First-principles data

Compound  Symmetry  Case  Method  Result  experiment
Al4N3P  P-43m  +2.25% biaxial strain in the (001) plane  DFT (r2SCAN)  crystal density 2.927 g/cm3; nearest-neighbor distance averaged over all atoms 2.004 angstrom; minimum first-shell coordination distance d_min of P 2.207 angstrom; maximum distance from P to its first-shell neighbors 2.207 angstrom; ε⊥ (normal to the (001) plane) -2.357 %  -
InGaN2  P-4m2  -  DFT (r2SCAN)  crystal density 6.576 g/cm3; nearest-neighbor distance averaged over all atoms 2.020 angstrom; average distance between Ga and its 4 nearest neighbours 1.978 angstrom; average distance between In and its 4 nearest neighbours 2.145 angstrom  -
Al1 As3 Ga1 In1  Imm2  -  DFT (r2SCAN)  crystal density 4.910 g/cm3; nearest-neighbor distance averaged over all atoms 2.493 angstrom; a-axis length 4.105 angstrom; lattice constant b 4.112 angstrom; cell length c 17.48 angstrom; average of the 4 shortest interatomic distances from the As site 2.520 angstrom  -
BaAgO4  P-1  -  hybrid DFT (HSE06)  crystal density 5.349 g/cm3; nearest-neighbor distance averaged over all atoms 1.839 angstrom; a-axis length 4.792 angstrom; lattice constant b 6.178 angstrom; cell length c 6.642 angstrom; average distance between Ag and its 4 nearest neighbours 2.007 angstrom  -
PdAuAgGa  I-4m2  -  DFT (r2SCAN)  crystal density 12.47 g/cm3; nearest-neighbor distance averaged over all atoms 2.808 angstrom; a-axis length 4.066 angstrom; cell length c 7.751 angstrom; average of the 12 shortest interatomic distances from the Ga site 2.831 angstrom  -
O3-NaScO2  -  -  DFT (PBEsol)  crystal density 3.569 g/cm3; nearest-neighbor distance averaged over all atoms 2.201 angstrom; a-axis length 3.151 angstrom; cell length c 16.23 angstrom; average of the 6 shortest interatomic distances from the Sc site 2.127 angstrom  a = 3.166, c = 16.27 Å (diffraction)
Cd1 Hg1 Te4 Zn2  I-4  -  hybrid DFT (HSE06)  crystal density 6.193 g/cm3; nearest-neighbor distance averaged over all atoms 2.710 angstrom; a-axis length 6.363 angstrom; cell length c 12.64 angstrom; average of the 4 shortest interatomic distances from the Te site 2.752 angstrom  -
Mn3 S8 Ta1  R-3m  -  r2SCAN+rVV10  crystal density 4.334 g/cm3; nearest-neighbor distance averaged over all atoms 2.376 angstrom; a-axis length 6.783 angstrom; cell length c 17.37 angstrom; average distance between Mn and its 6 nearest neighbours 2.372 angstrom; average distance between Ta and its 6 nearest neighbours 2.436 angstrom  -
Cu3 Hf3 In2 Mg3 Zn1  Imm2  -  DFT (PBEsol)  crystal density 8.631 g/cm3; nearest-neighbor distance averaged over all atoms 2.772 angstrom; a-axis length 4.623 angstrom; lattice constant b 13.86 angstrom; cell length c 6.570 angstrom; average distance between Zn and its 8 nearest neighbours 2.754 angstrom  -
Mg2 O1 S3  P2_1  -  DFT (r2SCAN)  crystal density 2.711 g/cm3; nearest-neighbor distance averaged over all atoms 2.004 angstrom; a-axis length 5.845 angstrom; lattice constant b 5.754 angstrom; cell length c 5.857 angstrom; conventional unit-cell parameter β 90.27 °  -
Cu2 Sb2 Th1  P-3m1  -  DFT (r2SCAN)  crystal density 8.494 g/cm3; nearest-neighbor distance averaged over all atoms 2.696 angstrom; a-axis length 4.417 angstrom; cell length c 6.972 angstrom; average of the 7 shortest interatomic distances from the Cu site 2.954 angstrom  -
F2 Hg3 Te2  I2_13  -  DFT (r2SCAN)  crystal density 8.238 g/cm3; nearest-neighbor distance averaged over all atoms 2.628 angstrom; a-axis length 8.969 angstrom; average of the 3 shortest interatomic distances from the F site 2.606 angstrom  -
Cl6 Cs1 Ga1 Sn1  P312  -  DFT (r2SCAN)  crystal density 2.826 g/cm3; nearest-neighbor distance averaged over all atoms 2.560 angstrom; a-axis length 6.938 angstrom; cell length c 7.527 angstrom; average of the 6 shortest interatomic distances from the Sn site 2.846 angstrom  -
Ag1 Mg4 Sc3  Im-3m  -  DFT (r2SCAN)  crystal density 3.189 g/cm3; nearest-neighbor distance averaged over all atoms 3.063 angstrom; a-axis length 7.074 angstrom; average distance between Sc and its 8 nearest neighbours 3.063 angstrom; average distance between Ag and its 8 nearest neighbours 3.063 angstrom  -
Hg2 Mg1 Se1 Te2  Cm  -  DFT (r2SCAN)  crystal density 6.434 g/cm3; nearest-neighbor distance averaged over all atoms 2.689 angstrom; a-axis length 14.96 angstrom; lattice constant b 4.550 angstrom; cell length c 6.353 angstrom; conventional unit-cell parameter β 115.0 °  -
Al2 Co2 Pb1 Si1  Imma  -  DFT (r2SCAN)  crystal density 7.292 g/cm3; nearest-neighbor distance averaged over all atoms 2.466 angstrom; a-axis length 5.704 angstrom; lattice constant b 5.721 angstrom; cell length c 11.37 angstrom; average of the 9 shortest interatomic distances from the Pb site 2.765 angstrom  -
Ca1 Mn1 O6 Si2  R-3  -  hybrid DFT (HSE06)  crystal density 3.207 g/cm3; nearest-neighbor distance averaged over all atoms 1.714 angstrom; a-axis length 5.261 angstrom; cell length c 16.02 angstrom; average distance between Si and its 3 nearest neighbours 1.572 angstrom  Ca1 Mn1 O6 Si2 (johannsenite, C2/c): density = 3.56 g/cm³
NbCu2Al  P63/mmc  -  DFT (r2SCAN)  crystal density 7.225 g/cm3; nearest-neighbor distance averaged over all atoms 2.518 angstrom; a-axis length 4.088 angstrom; cell length c 7.843 angstrom; average of the 8 shortest interatomic distances from the Nb site 2.670 angstrom  -
Au1 Cu1 Er2  Fm-3m  -  DFT (PBEsol)  crystal density 11.74 g/cm3; nearest-neighbor distance averaged over all atoms 3.012 angstrom; a-axis length 6.957 angstrom; average of the 8 shortest interatomic distances from the Er site 3.012 angstrom  -
Ni1 Rh1 Si4  R-3m  -  DFT (r2SCAN)  crystal density 5.424 g/cm3; nearest-neighbor distance averaged over all atoms 2.357 angstrom; a-axis length 3.887 angstrom; cell length c 19.23 angstrom; average of the 8 shortest interatomic distances from the Rh site 2.416 angstrom  -
Ta3 V2  I4/mmm  -  DFT (r2SCAN)  crystal density 13.23 g/cm3; nearest-neighbor distance averaged over all atoms 2.726 angstrom; a-axis length 3.179 angstrom; cell length c 16.02 angstrom; average of the 8 shortest interatomic distances from the V site 2.734 angstrom  -
KLiO  P4/nmm  -  hybrid DFT (HSE06)  crystal density 2.601 g/cm3; nearest-neighbor distance averaged over all atoms 2.269 angstrom; a-axis length 3.543 angstrom; cell length c 6.310 angstrom; average of the 8 shortest interatomic distances from the Li site 2.275 angstrom  -
Ag1 Li5  P-62m  -  DFT (r2SCAN)  crystal density 2.215 g/cm3; nearest-neighbor distance averaged over all atoms 2.845 angstrom; a-axis length 5.104 angstrom; cell length c 4.737 angstrom; average of the 12 shortest interatomic distances from the Ag site 2.903 angstrom  -
H6 K2 Ti1  P-62m  -  DFT (r2SCAN)  crystal density 2.141 g/cm3; nearest-neighbor distance averaged over all atoms 2.037 angstrom; a-axis length 6.185 angstrom; cell length c 3.093 angstrom; average of the 9 shortest interatomic distances from the Ti site 1.895 angstrom  -
C1 Hf1 Nb1  Fmmm  -  DFT (PBEsol)  crystal density 11.68 g/cm3; nearest-neighbor distance averaged over all atoms 2.441 angstrom; a-axis length 5.050 angstrom; lattice constant b 7.977 angstrom; cell length c 8.001 angstrom; average of the 4 shortest interatomic distances from the Nb site 2.442 angstrom  -
Au1 Sc3  Pm-3n  -  DFT (r2SCAN)  crystal density 6.608 g/cm3; nearest-neighbor distance averaged over all atoms 2.833 angstrom; a-axis length 5.504 angstrom; average of the 14 shortest interatomic distances from the Sc site 3.198 angstrom  -
NiTa2O6  C2/m  -  DFT (PBEsol)  crystal density 8.035 g/cm3; nearest-neighbor distance averaged over all atoms 1.877 angstrom; a-axis length 9.769 angstrom; lattice constant b 3.723 angstrom; cell length c 6.495 angstrom; conventional unit-cell parameter β 115.3 °  -
Ag1 Al1 Mg1  Cmcm  -  DFT (r2SCAN)  crystal density 4.763 g/cm3; nearest-neighbor distance averaged over all atoms 2.725 angstrom; a-axis length 4.343 angstrom; lattice constant b 9.754 angstrom; cell length c 5.240 angstrom; average of the 11 shortest interatomic distances from the Ag site 2.856 angstrom  -
zinc blende Sn0.5Ge0.5  -  +1.5% biaxial strain in the (001) plane  DFT (PBEsol)  crystal density 5.468 g/cm3; nearest-neighbor distance averaged over all atoms 2.663 angstrom; minimum first-shell coordination distance d_min of Ge 2.663 angstrom; maximum distance from Ge to its first-shell neighbors 2.663 angstrom; ε⊥ (normal to the (001) plane) -1.399 %  -
Ta3NbPt  Cm  -  DFT (r2SCAN)  crystal density 15.99 g/cm3; nearest-neighbor distance averaged over all atoms 2.765 angstrom; a-axis length 13.35 angstrom; lattice constant b 4.672 angstrom; cell length c 2.788 angstrom; conventional unit-cell parameter β 97.14 °  -
Ca1 Ga2 Li2 Sc1  P-3m1  -  DFT (r2SCAN)  crystal density 3.185 g/cm3; nearest-neighbor distance averaged over all atoms 2.789 angstrom; a-axis length 4.531 angstrom; cell length c 6.989 angstrom; average of the 7 shortest interatomic distances from the Li site 2.799 angstrom  -
As1 B2 In5 Sb6  R3m  -  DFT (r2SCAN)  crystal density 5.677 g/cm3; nearest-neighbor distance averaged over all atoms 2.568 angstrom; a-axis length 4.332 angstrom; cell length c 75.64 angstrom; average of the 4 shortest interatomic distances from the B site 2.485 angstrom  -